{"compound": "AgCu₇O₄", "space_group": "C2/m", "method": "r2SCAN", "density [g cm⁻³]": 6.337, "mean nearest-neighbour (NN) spacing [Å]": 1.862, "unit cell dimension a [Å]": 6.305, "cell length b [Å]": 5.862, "unit-cell edge length c [Å]": 8.819, "lattice angle β of the conventional cell [deg]": 97.46}
{"compound": "Nb₂Co₂GeSi", "space_group": "Pmc2₁", "method": "OFR2", "mean density of states in a window of roughly ±0.4 eV centred on EF [states/eV per atom]": 0.556}
{"compound": "rock-salt potassium chloride", "method": "PBEsol", "calculated lowest direct band-gap energy E_dir [eV]": 5.092, "observed": "band gap 8.5 eV"}
{"compound": "Pd₃TeSSe₄", "space_group": "P3m1", "system": "+1.5% isotropic strain within the (0001) plane", "method": "r2SCAN", "mean density of states in a window of roughly ±0.2 eV centred on EF [states/eV per atom]": 0.419}
{"compound": "Bi₈Te₃", "space_group": "R3̄m", "system": "-3% [0001] uniaxial strain", "method": "rev-vdW-DF2", "volume per atom [A^3/atom]": 34.8}
{"compound": "UOsGa₅", "space_group": "P4/mmm", "method": "PBEsol", "volume per atom [A^3/atom]": 17.7}
{"compound": "NbSi4C5", "space_group": "R3m", "method": "MACE-MPA-0 (machine-learned potential)", "shear modulus (VRH average) [GPa]": 102.2, "VRH-averaged elastic modulus E [GPa]": 257.8, "stiffness matrix element C11 [GPa]": 345.0, "stiffness matrix element C12 [GPa]": 115.2, "stiffness matrix element C13 [GPa]": 85.41, "stiffness matrix element C33 [GPa]": 356.1}
{"compound": "HgZnSSe", "space_group": "P6₃mc", "method": "r2SCAN", "average electron effective mass [mₑ]": 0.07}